At the PBE+D3(BJ) level, PbCdSSe (P-6m2) (at 6 GPa) shows a cell parameter a of 4.584 angstrom, a lattice parameter c of 12.09 angstrom, a density of 6.498 g/cm³, a mean NN distance of 2.619 angstrom, a shortest S–X distance (X in the first shell) of 2.587 angstrom and a maximum first-shell bond length around sulfur of 2.651 angstrom.

At the PBE level, Mn2Ni2N (Cmmm) shows a cell parameter a of 6.088 angstrom, a b of 6.376 angstrom, a lattice parameter c of 2.760 angstrom, a density of 7.478 g/cm³, a mean NN distance of 1.932 angstrom and a shortest Ni–X distance (X in the first shell) of 1.931 angstrom.

According to PBEsol, CoIrPdSi6 (P3m1, #156) (external pressure of 4.5 GPa) has a cell parameter a of 3.903 angstrom, a lattice parameter c of 9.616 angstrom, a density of 6.885 g/cm³, a mean NN distance of 2.338 angstrom and a mean bond length between the Pd site and its 8 nearest neighbours of 2.445 angstrom.

At the PBEsol level, InCu3O2 (R-3m) shows a cell parameter a of 5.733 angstrom, a lattice parameter c of 9.730 angstrom, a density of 6.069 g/cm³, a mean NN distance of 1.936 angstrom, a shortest O–X distance (X in the first shell) of 1.832 angstrom and a maximum first-shell bond length around oxygen of 1.832 angstrom.

According to PBE, CuPb3Zr5 (P63/mcm, #193) (external pressure of 1 GPa) has a cell parameter a of 8.758 angstrom, a lattice parameter c of 5.935 angstrom, a density of 9.616 g/cm³, a mean NN distance of 2.858 angstrom, a shortest Cu–X distance (X in the first shell) of 2.707 angstrom and a maximum first-shell bond length around copper of 2.967 angstrom.

At the rev-vdW-DF2 level, GeS (R3m, #160) ((0001) biaxial strain, ε = -3%) shows a cell parameter a of 3.684 angstrom, a lattice parameter c of 10.27 angstrom, a density of 4.319 g/cm³, a mean NN distance of 2.512 angstrom, a shortest Ge–X distance (X in the first shell) of 2.512 angstrom and a maximum first-shell bond length around germanium of 2.512 angstrom. When unstrained GeS (amorphous) is measured, the density is 3.31 g/cm³ (freshly precipitated powder).

According to PBEsol, NiAs-type AuSn ((11-20) biaxial strain, ε = -3%) has a cell parameter a of 4.280 angstrom, a lattice parameter c of 5.368 angstrom, a density of 11.93 g/cm³, a mean NN distance of 2.761 angstrom, a shortest Sn–X distance (X in the first shell) of 2.838 angstrom and a maximum first-shell bond length around tin of 2.856 angstrom. Experiment gives unstrained AuSn (δ, NiAs type, P63/mmc) a density of 11.74 g/cm³. Experiment gives unstrained AuSn (δ, P63/mmc) a = 4.323, c = 5.517 Å.

At the PBEsol level, CuInW2O8 (C2/c) (+2.4% biaxial strain in the (100) plane) shows a cell parameter a of 9.316 angstrom, a b of 11.91 angstrom, a lattice parameter c of 5.099 angstrom, a density of 7.916 g/cm³, a mean NN distance of 1.906 angstrom and a shortest In–X distance (X in the first shell) of 2.141 angstrom. Experimentally, CuInW2O8 (C2/c) has a = 9.658, b = 11.65, c = 4.986 Å (X-ray diffraction, on the paper's own axes).

According to rev-vdW-DF2, As2B3InN2 (Pmm2, #25) (external pressure of 4 GPa) has a cell parameter a of 3.278 angstrom, a b of 5.742 angstrom, a lattice parameter c of 5.791 angstrom, a density of 4.953 g/cm³, a mean NN distance of 1.662 angstrom and a mean bond length between the In site and its 2 nearest neighbours of 1.981 angstrom.

At the LDA level, PbSnSeTe (P4/mmm) (+1% uniaxial strain along [110]) shows a cell parameter a of 4.384 angstrom, a lattice parameter c of 6.135 angstrom, a density of 7.500 g/cm³, a mean NN distance of 3.068 angstrom, a shortest Se–X distance (X in the first shell) of 3.068 angstrom and a maximum first-shell bond length around selenium of 3.116 angstrom.

At the PBE level, Co2PtRuSi8 (R3m, #160) shows a cell parameter a of 3.860 angstrom, a lattice parameter c of 39.71 angstrom, a density of 6.210 g/cm³, a mean NN distance of 2.343 angstrom, a shortest Co–X distance (X in the first shell) of 2.250 angstrom and a maximum first-shell bond length around cobalt of 2.364 angstrom.

At the PBEsol level, a two-dimensional crystal of S4SnV (+2% in-plane uniaxial strain perpendicular to the shortest lattice vector) shows a cell parameter a of 3.379 angstrom, a b of 6.346 angstrom, a mean NN distance of 2.401 angstrom, a vertical distance between the top and bottom atoms of 2.843 angstrom, a shortest S–X distance (X in the first shell) of 2.365 angstrom and a maximum first-shell bond length around sulfur of 2.609 angstrom.

According to PBEsol, TiPtSi (Pnma) (-4.5% biaxial strain in the (001) plane) has a cell parameter a of 6.016 angstrom, a b of 3.610 angstrom, a lattice parameter c of 7.610 angstrom, a density of 10.89 g/cm³, a mean NN distance of 2.438 angstrom and a shortest Pt–X distance (X in the first shell) of 2.393 angstrom. As measured, TiPtSi (Pnma) has a = 6.335, b = 3.801, c = 7.336 Å (powder XRD, on the paper's own axes).

At the PBEsol level, cubic RbPbI3 (Pm-3m) shows a cell parameter a of 6.230 angstrom, a density of 4.625 g/cm³ and a mean NN distance of 3.373 angstrom.

At the PBEsol level, CoPdRu2Si8 (R3m, #160) shows a cell parameter a of 3.786 angstrom, a lattice parameter c of 41.73 angstrom, a density of 5.696 g/cm³, a mean NN distance of 2.373 angstrom, a shortest Si–X distance (X in the first shell) of 2.232 angstrom and a maximum first-shell bond length around silicon of 2.720 angstrom.

According to r2SCAN, Al2Ga3InN6 (Cm, #8) (+1% axial strain in the [010] direction) has a cell parameter a of 11.82 angstrom, a b of 3.240 angstrom, a lattice parameter c of 7.625 angstrom, a density of 5.441 g/cm³, a mean NN distance of 1.935 angstrom and a shortest In–X distance (X in the first shell) of 2.085 angstrom.